Within N12, SrMgZn(001) [P4/nmm, #129] (thickness t = 8.0 Å) (remark: doubtful) is found to have a D(E) averaged from about 0.2 eV below to about 0.2 eV above E_F of 0.784 states/eV per atom.
Co(Mn) in theta-MnN [I4/mmm, #139] (1 of 16 replaced) was studied in HSE06, where its energy of substitution equals 1.06 eV.
Cr2AgS4(001) [C2/m, #12] (thickness t = 15.8 Å) was studied in r²SCAN (remark: doubtful: it includes the strain energy of another functional's geometry), where its E_surf equals 1.06 J/m^2.
RbInSe2 [C2/m, #12] was studied in r²SCAN, where its CBM effective mass equals 0.16 m₀.
In the lab, Cs3Sb2Cl9 (P-3m1) shows an optical gap of 2.96 eV (powder, absorption edge). Within r²SCAN, alpha-Cs3Sb2Cl9 [P-3m1, #164] is found to have a theoretical largest E_g near the Fermi energy of 2.530 eV and a theoretical ε(lowest unoccupied) − ε(highest occupied) of 2.530 eV.
Hf3Ru2Ni(110) [P4/mmm, #123] (thickness t = 9.0 Å) was studied in optPBE-vdW (remark: doubtful: it includes the strain energy of another functional's geometry), where its E_surf equals 2.04 J/m^2.
Sr2InAu3Sn4 [P-4m2, #115] was studied in r²SCAN, where its atomic volume equals 25.8 Å3/atom.
Within GGA-PBEsol, the (11-20) surface of InGaF6 [R-3] (10.3 Å film) is found to have an E_surf of 0.69 J/m^2.